Computed values

monoclinic Cd2Mn3O8 in C2/m by r2SCAN+U -> shear modulus G 57 GPa, tensile modulus 153 GPa
monoclinic BaBeSiO4 in Cm by r²SCAN -> volume per atom 14 Å3/atom
B3 BeTe by Slack's formula on r2SCAN+rVV10's elastic constants -> Slack-model lattice thermal conductivity κL at 300 K 28.16 W m⁻¹ K⁻¹
rock-salt SrTe in Fm-3m by r²SCAN -> calculated electronic band gap 2.2 eV; vs measured: smallest direct gap = 3.6 eV (optical spectroscopy)